Computed values

compound; space group; system; experimental value; functional; remark; result
Tl6OSe2; P-3m1, trigonal; -; -; MACE-MPA-0 (machine-learned potential); -; "elastic constant C11 33.52 GPa; elastic constant C12 17.01 GPa; elastic constant C13 5.44 GPa; elastic constant C33 10.61 GPa; elastic constant C44 0.29 GPa"
ZrSrN2; I-42d, tetragonal; -; -; DFT (PBEsol); doubtful: the cell is unstable against strain in DFT; "elastic constant C11 210.9 GPa; elastic constant C12 67.04 GPa; elastic constant C13 78.27 GPa; elastic constant C33 67.80 GPa; elastic constant C44 47.94 GPa"
Au3V; Pm-3m, cubic; on the lattice of VPt3; -; HSE06 hybrid DFT; doubtful: the result may have an error that comes from the set-up or the analysis; "elastic constant C11 227.0 GPa; elastic constant C12 195.9 GPa"
VSiP; P4/nmm, tetragonal; -; -; SevenNet-l3i5 (machine-learned potential); -; "elastic constant C11 218.7 GPa; elastic constant C12 166.5 GPa; elastic constant C13 119.9 GPa; elastic constant C33 342.8 GPa; elastic constant C44 -77.78 GPa"
AlCu; Pm-3m, cubic; -; -; EAM (force field); doubtful: the cell is unstable against strain in DFT; "elastic constant C11 53.42 GPa; elastic constant C12 78.81 GPa; elastic constant C44 46.53 GPa"
Pt2MnSb; Fm-3m, cubic; -; -; PET-OMat-S (machine-learned potential); doubtful: the cell is unstable against strain in DFT; "elastic constant C11 103.9 GPa; elastic constant C12 135.4 GPa; elastic constant C44 31.89 GPa"
SrNa2SiSe4; I-42m, tetragonal; -; -; PET-OMat-S (machine-learned potential); doubtful: the cell is unstable against strain in DFT; "elastic constant C11 47.79 GPa; elastic constant C12 10.36 GPa; elastic constant C13 15.53 GPa; elastic constant C33 47.34 GPa; elastic constant C44 7.71 GPa"
CoLaSb; I41md, tetragonal; -; -; SevenNet-l3i5 (machine-learned potential); doubtful: it relaxed to a cell whose proportions differ from the given one's by over 8%; "elastic constant C11 88.80 GPa; elastic constant C12 48.32 GPa; elastic constant C13 59.79 GPa; elastic constant C33 104.9 GPa; elastic constant C44 -20.15 GPa"
Al6TiCo; P-6m2, hexagonal; -; -; EAM (force field); doubtful: it relaxed to a cell whose proportions differ from the given one's by over 8%; "elastic constant C11 -36.71 GPa; elastic constant C12 184.8 GPa; elastic constant C13 50.15 GPa; elastic constant C33 142.6 GPa; elastic constant C44 1.75 GPa"
RbSiTe2; I4/mcm, tetragonal; -; -; PET-OMat-S (machine-learned potential); -; "elastic constant C11 22.51 GPa; elastic constant C12 10.99 GPa; elastic constant C13 9.28 GPa; elastic constant C33 54.97 GPa; elastic constant C44 5.25 GPa"
PbCd2; Fm-3m, cubic; -; -; PET-OMat-S (machine-learned potential); -; "elastic constant C11 8.41 GPa; elastic constant C12 31.77 GPa; elastic constant C44 -23.07 GPa"
MoRaF6; R-3m, rhombohedral; -; -; DFT (PBEsol); doubtful: the cell is unstable against strain in DFT; "elastic constant C11 81.43 GPa; elastic constant C12 48.39 GPa; elastic constant C13 31.51 GPa; elastic constant C33 92.04 GPa; elastic constant C44 0.92 GPa"
Ta2CoCuAl4; R-3m; -; -; SevenNet-0 (machine-learned potential); -; "elastic constant C11 24.02 GPa; elastic constant C12 344.4 GPa; elastic constant C13 95.49 GPa; elastic constant C33 332.5 GPa; elastic constant C44 2.93 GPa"
BiCuAu2; Fm-3m, cubic; -; -; PET-MAD-S 1.6 (machine-learned potential); -; "elastic constant C11 75.85 GPa; elastic constant C12 99.47 GPa; elastic constant C44 -74.95 GPa"
Al4Au3La2Ge; P-4m2, tetragonal; -; -; PET-OMat-S (machine-learned potential); -; "elastic constant C11 141.8 GPa; elastic constant C12 50.36 GPa; elastic constant C13 70.40 GPa; elastic constant C33 139.0 GPa; elastic constant C44 -21.38 GPa"
Zn3As2; P-3m1, trigonal; on the lattice of Zn3Sb2; -; MACE-MPA-0 (machine-learned potential); -; "elastic constant C11 -21.46 GPa; elastic constant C12 83.36 GPa; elastic constant C13 2.25 GPa; elastic constant C33 43.20 GPa; elastic constant C44 -199.5 GPa"
CuInS; R-3m, rhombohedral; -; -; MACE-MPA-0 (machine-learned potential); -; "elastic constant C11 23.69 GPa; elastic constant C12 17.73 GPa; elastic constant C13 15.29 GPa; elastic constant C33 72.42 GPa; elastic constant C44 0.91 GPa"
HgLiNaTe2; I-4m2, tetragonal; -; -; DFT (PBEsol); doubtful: the cell is unstable against strain in DFT; "elastic constant C11 49.79 GPa; elastic constant C12 6.84 GPa; elastic constant C13 12.33 GPa; elastic constant C33 54.52 GPa; elastic constant C44 -11.74 GPa"
Sr8Ir4CoPd3; R3m; -; -; SevenNet-0 (machine-learned potential); -; "elastic constant C11 54.96 GPa; elastic constant C12 47.52 GPa; elastic constant C13 0.04 GPa; elastic constant C33 0.07 GPa; elastic constant C44 -0.03 GPa"
Cu3Ga3SeS5; P31m, trigonal; -; -; PET-OMat-S (machine-learned potential); -; "elastic constant C11 -45.59 GPa; elastic constant C12 206.6 GPa; elastic constant C13 49.39 GPa; elastic constant C33 151.9 GPa; elastic constant C44 -47.20 GPa"
Pt3HgIn2; P4/mmm; -; -; PET-MAD-S 1.6 (machine-learned potential); doubtful: the cell is unstable against strain in DFT; "elastic constant C11 139.4 GPa; elastic constant C12 141.2 GPa; elastic constant C13 125.5 GPa; elastic constant C33 157.6 GPa; elastic constant C44 40.20 GPa"
fcc Pt; -; -; C11 346.7 GPa (cubic, single crystal), Poisson's ratio 0.39, longitudinal speed of sound 3.96 km/s (298 K); DFT (PBEsol); doubtful; "elastic constant C11 359.8 GPa; Voigt-Reuss-Hill Poisson ratio ν_VRH 0.392; isotropic aggregate VP 4.195 km s⁻¹"
Mo2NbSiN2; P4mm, tetragonal; -; -; PET-OMat-S (machine-learned potential); -; "elastic constant C11 414.3 GPa; elastic constant C12 235.1 GPa; elastic constant C13 147.9 GPa; elastic constant C33 241.9 GPa; elastic constant C44 -64.33 GPa"
Al5Pt4Ir; P4/mmm, tetragonal; on the lattice of IrCo4Al5; -; PET-OMat-S (machine-learned potential); -; "elastic constant C11 421.6 GPa; elastic constant C12 419.4 GPa; elastic constant C13 441.0 GPa; elastic constant C33 415.9 GPa; elastic constant C44 178.7 GPa"
Pd4AgCuAl2; R-3m; -; -; PET-OMat-S (machine-learned potential); -; "elastic constant C11 208.2 GPa; elastic constant C12 132.3 GPa; elastic constant C13 111.2 GPa; elastic constant C33 184.2 GPa; elastic constant C44 17.55 GPa"
TiS; I41md, tetragonal; -; -; GFN1-xTB (tight binding); -; "elastic constant C11 102.2 GPa; elastic constant C12 126.5 GPa; elastic constant C13 61.75 GPa; elastic constant C33 142.4 GPa; elastic constant C44 44.10 GPa"
Au3YSi2; P6/mmm, hexagonal; -; -; PET-OMat-S (machine-learned potential); -; "elastic constant C11 81.75 GPa; elastic constant C12 110.1 GPa; elastic constant C13 90.85 GPa; elastic constant C33 172.8 GPa; elastic constant C44 -3.19 GPa"
SnCa2O4; I4/mmm, tetragonal; at 16 GPa; -; DFT (PBEsol); doubtful: two programs disagree under PBEsol; "elastic constant C11 371.1 GPa; Voigt-Reuss-Hill Poisson ratio ν_VRH 0.314; isotropic aggregate VP 7.861 km s⁻¹"
NiRu2HfGe2; P-4m2, tetragonal; -; -; MACE-MPA-0 (machine-learned potential); -; "elastic constant C11 193.4 GPa; elastic constant C12 182.5 GPa; elastic constant C13 101.6 GPa; elastic constant C33 331.2 GPa; elastic constant C44 -4.16 GPa"
HfMgO3; P4mm, tetragonal; -; -; DFT (PBEsol); doubtful: the cell is unstable against strain in DFT; "elastic constant C11 238.7 GPa; elastic constant C12 28.50 GPa; elastic constant C13 103.3 GPa; elastic constant C33 146.8 GPa; elastic constant C44 -71.35 GPa"
In3AlN2As2; P3m1; -; -; r2SCAN meta-GGA; doubtful: the cell is unstable against strain in DFT; "elastic constant C11 83.69 GPa; elastic constant C12 88.64 GPa; elastic constant C13 62.64 GPa; elastic constant C33 167.2 GPa; elastic constant C44 28.91 GPa; G_VRH 12.65 GPa"
Cd2Ni3Y3N2; R-3m, rhombohedral; -; -; DFT (PBEsol); doubtful: the cell is unstable against strain in DFT; "elastic constant C11 78.65 GPa; elastic constant C12 129.5 GPa; elastic constant C13 88.69 GPa; elastic constant C33 212.6 GPa; elastic constant C44 -35.85 GPa"